Computed values

[PBE] YScAlN3 in Pmmm: lattice constant a = 3.177 Å, b lattice parameter = 4.663 Å, unit cell dimension c = 9.548 Å, mass density = 4.763 g/cm3, mean nearest-neighbour (NN) spacing = 2.195 Å
[GFN1-xTB (tight binding)] 2H-SiC in P63mc, +1.2% biaxial strain in the (10-10) plane: volume = 11.5 Å^3/atom [expt.: unstrained SiC (P63mc): volume 10.34 Å³/atom (diffraction)]
[HSE06] Pb2ZrTiO6 in R3m: calculated min. direct gap = 4.243 eV
[PBEsol] Sc4COCl4, 2D sheet, biaxial in-plane strain ε = +1.5%: mean nearest-neighbour (NN) spacing = 2.384 Å, distance between the outermost atomic planes = 5.675 Å, shortest bond length from Sc to its first coordination sphere = 2.250 Å, d_max from Sc to its first coordination shell = 2.578 Å